GGA-PBEsol gives LuSc2N3 in P-3m1, #164 a lattice constant a of 3.219 Å, a lattice constant c of 7.878 Å, a density of 7.210 g/cm³, a mean distance to the nearest neighbour of 2.267 Å and a shortest distance between two atoms of 2.256 Å.

GGA-PBEsol gives 2H-AgCoO2 in P63/mmc, #194 a lattice constant a of 2.843 Å and a lattice constant c of 12.22 Å.

GGA-PBEsol gives the point defect O_S (5-fold site) in Co9S8 in I4/mmm, #139 (1-in-16 replacement) a lattice constant a of 6.790 Å, a lattice constant c of 9.659 Å, a mean distance from the doped site to its 5 nearest neighbours of 2.104 Å and a change in volume per atom of -0.710 %.

PBE+D3(BJ) predicts that the point defect Bi_Te in ordered GaTe0.5Se0.5 in P-6m2, #187 (1-in-8 replacement) has a lattice constant a of 3.925 Å, a lattice constant c of 16.31 Å, a mean distance from the doped site to its 3 nearest neighbours of 2.740 Å and a change in volume per atom of -0.116 %.

GGA-PBEsol gives Mg6As3P in R-3m a lattice constant a of 8.592 Å, a lattice constant c of 10.73 Å, a density of 2.915 g/cm³, a mean distance to the nearest neighbour of 2.615 Å and a mean distance from P to its 6 nearest neighbours of 2.598 Å.

DFT-LDA predicts that the point defect S_Sb (next to 3 Ga and 1 In) in CuPt-ordered In0.5Ga0.5Sb (1-in-14 replacement) has a lattice constant a of 4.416 Å, a lattice constant c of 21.61 Å, a mean distance from the doped site to its 4 nearest neighbours of 2.566 Å and a change in volume per atom of -1.118 %.

GGA-PBEsol gives the point defect Sb_Si (5-fold site) in CaIn2Si2 in P2, #3 (1-in-12 replacement) a lattice constant a of 4.443 Å, a lattice constant b of 7.161 Å, a lattice constant c of 4.364 Å, a mean distance from the doped site to its 5 nearest neighbours of 2.931 Å and a change in volume per atom of 2.344 %.

GGA-PBE gives WTiSi2 in P-6m2, #187 a lattice constant a of 2.962 Å and a lattice constant c of 7.890 Å.

GGA-PBEsol predicts that TiVC2 in P4/mmm, #123 has a lattice constant a of 2.973 Å and a lattice constant c of 4.195 Å.

PBE+D3(BJ) gives ordered MoS1.5Se0.5 in C2/m, #12 a lattice constant a of 25.13 Å, a lattice constant b of 3.179 Å, a lattice constant c of 5.502 Å, a density of 5.674 g/cm³, a mean distance to the nearest neighbour of 2.419 Å and a β of the conventional cell of 102.2 °.

GGA-PBE predicts that Heusler LiAg2Sn in Fm-3m has a lattice constant a of 6.684 Å. In experiments on LiAg2Sn (Fm-3m), a = 6.592 Å (X-ray diffraction).

GGA-PBEsol predicts that the point defect C_N in ordered Ta0.5Nb0.5N in P-6, #174 (1-in-18 replacement) has a lattice constant a of 5.190 Å, a lattice constant c of 5.796 Å, a mean distance from the doped site to its 5 nearest neighbours of 2.135 Å and a change in volume per atom of 0.255 %.

GGA-PBEsol predicts that HfTi2 in C2/m, #12 has a lattice constant a of 5.130 Å, a lattice constant b of 8.939 Å, a lattice constant c of 5.088 Å, a density of 8.265 g/cm³, a mean distance to the nearest neighbour of 2.909 Å and a β of the conventional cell of 109.2 °.

GGA-PBEsol predicts that ordered NiGe0.25Si0.75 in Pm, #6 has a lattice constant a of 5.137 Å, a lattice constant b of 3.394 Å, a lattice constant c of 5.570 Å, a density of 6.696 g/cm³, a mean distance to the nearest neighbour of 2.278 Å and a β of the conventional cell of 90.06 °.

GGA-PBEsol predicts that the point defect Hf_Zr in Zr2AlN MAX phase (25% Hf doping) has a lattice constant a of 3.207 Å, a lattice constant c of 14.30 Å, a mean distance from the doped site to its 3 nearest neighbours of 2.209 Å and a change in volume per atom of -1.136 %.

r²SCAN gives the point defect Mn_Co (site 2 of 3) in Li4Co3OF8 in Cm, #8 (1-in-9 replacement) a lattice constant a of 9.564 Å, a lattice constant b of 2.807 Å, a lattice constant c of 11.37 Å, a mean distance from the doped site to its 6 nearest neighbours of 2.026 Å and a change in volume per atom of 0.022 %.